DFT results

At the r2SCAN meta-GGA level, monoclinic zinc tungsten oxide shows a highest phonon at Γ with LO-TO splitting of 901 cm⁻¹.
According to r2SCAN meta-GGA, diopside (calcium magnesium disilicate) [C2/c, No. 15] has a lattice constant a of 9.750 Å, a lattice constant b of 8.896 Å, a lattice constant c of 5.254 Å and a cell angle β of 105.94 degrees. In experiments on it, a = 9.747, b = 8.932, c = 5.249 Å (powder XRD, on the paper's own axes).
At the DFT-LDA level, spinel CdCr2S4 [Fd-3m] shows an electronic permittivity of 12.9. When it is measured, the electronic permittivity is 7 (normal cubic spinel, single crystal, 300 K, far-infrared reflectivity fit).
According to OFR2, CeRh3 [Pm-3m] has a magnetic moment of 0.00 μB/atom.
According to B3LYP, Rb(H2SeO3)(HSeO3) [P212121] (on the r2SCAN structure) has a calculated band gap of 5.99 eV. In experiments on it, the optical gap is 4.84 eV (single crystal, 293 K, optical absorption edge).
At the GLLB-SC level, Cu2 S4 Sn1 Tl2 [Ibam, No. 72] (single point on the r2SCAN geometry) shows a calculated band gap of 1.25 eV. Measurements on it find a band gap of 1.4 eV (powder).
At the r2SCANh level, chalcopyrite CuGaSe2 [I-42d] (on the r2SCAN structure) shows a calculated band gap of 1.22 eV. As measured, it has a band gap of 1.7 eV (chalcopyrite, direct).
At the HSE06 hybrid DFT level, P1 Re2 [Pnma, No. 62] shows a lattice constant a of 5.501 Å, a lattice constant b of 2.933 Å and a lattice constant c of 10.004 Å. Experiment gives it a = 5.54, b = 2.939, c = 10.04 Å (diffraction, on the paper's own axes).
According to optB88-vdW, B12 H10 O24 Zn1 [P21/c, No. 14] has a lattice constant a of 11.532 Å, a lattice constant b of 8.573 Å, a lattice constant c of 8.695 Å and a cell angle β of 102.68 degrees.
According to revTPSS, spinel CdIn2O4 [Fd-3m] has a lattice constant a of 9.237 Å. Experiment gives it a = 9.165 Å (spinel).
According to DFT-LDA, monoclinic zirconium(IV) oxide has an isotropic shear modulus of 95.8 GPa, an isotropic Young's modulus of 245 GPa, an isotropic Poisson's ratio of 0.278, an elastic constant C11 of 311 GPa, an elastic constant C12 of 179 GPa and an elastic constant C13 of 88.7 GPa. In the lab, ZrO2 (P21/c) shows a shear modulus of 96.5 GPa (monoclinic), a Young's modulus of 241 GPa (monoclinic) and a Poisson's ratio of 0.3 (monoclinic, ceramic).
According to rev-vdW-DF2, jeppeite (potassium hexatitanate) has a calculated least direct gap of 2.95 eV. Measurements on K2Ti6O13 (C2/m) find a band gap of 3.5 eV (powder).
According to DFT (PBEsol), Ca3WO6 [P21/c] has a formation energy of -2.90 eV/atom. Experimentally, it has a formation enthalpy of -2933 kJ/mol (298 K).
At the B3LYP level, KF [Fm-3m] shows a TO phonon at Γ of 174 cm⁻¹. In experiments on it, the zone-centre TO phonon is 190 cm⁻¹ (cubic).
At the HSE06+D3 level, B2 ScPd shows a volume of 17.0 Å³/atom. Measurements on it find a volume of 17.69 Å³/atom (diffraction).
At the revPBE+D3 level, antifluorite K2Se [Fm-3m] shows a calculated band gap of 2.41 eV.
According to BLYP, zinc-blende indium monoarsenide [F-43m, No. 216] has an isotropic shear modulus of 23.8 GPa, an isotropic Young's modulus of 59.5 GPa, an isotropic Poisson's ratio of 0.249, an elastic constant C11 of 61.0 GPa, an elastic constant C12 of 28.7 GPa and an elastic constant C13 of 28.7 GPa. Experimentally, it has a shear modulus of 29.5 GPa (isotropic average of measured elastic constants), a Young's modulus of 76 GPa (polycrystal), a Poisson's ratio of 0.282 (isotropic average of measured elastic constants), a C11 of 83.3 GPa (cubic ZnS structure) and a C12 of 45.26 GPa.
According to r2SCAN+rVV10, CaFeSi2O6 hedenbergite has an elastic constant C33 of 265 GPa, an elastic constant C44 of 65.0 GPa and an elastic constant C66 of 48.2 GPa.
At the PBE+D3 level, Au [Fm-3m] shows an isotropic shear modulus of 24.8 GPa, an isotropic Young's modulus of 70.7 GPa, an isotropic Poisson's ratio of 0.428, an elastic constant C11 of 182 GPa, an elastic constant C12 of 154 GPa and an elastic constant C13 of 154 GPa. In the lab, Au (Fm-3m) shows a shear modulus of 27.5 GPa, a Young's modulus of 77 GPa (293 K), a Poisson's ratio of 0.42 (hard drawn), a C11 of 192.9 GPa (single crystal) and a C12 of 163.1 GPa (fcc, 300 K).
According to r2SCANh, Be4B (tetraberyllium boride) [P4/nmm, No. 129] has a volume of 7.8 Å³/atom. As measured, it has a volume of 8.00 Å³/atom (diffraction).
According to HSE06+D3, BiTeI (bismuth tellurium iodide) [P3m1, No. 156] has an electronic permittivity of 11.8. As measured, it has an electronic permittivity of 19 (in the basal plane).
At the r2SCAN meta-GGA level, Gd1 Pt1 [Pnma, No. 62] shows a spin moment of Gd of 7.08 μB.
At the DFT (PBEsol) level, delafossite CuInO2 [R-3m] shows a formation energy of -1.16 eV/atom.
At the rVV10 level, Cr2GaC (chromium gallium carbide) [P63/mmc, No. 194] shows a spin moment of Cr of 0.60 μB.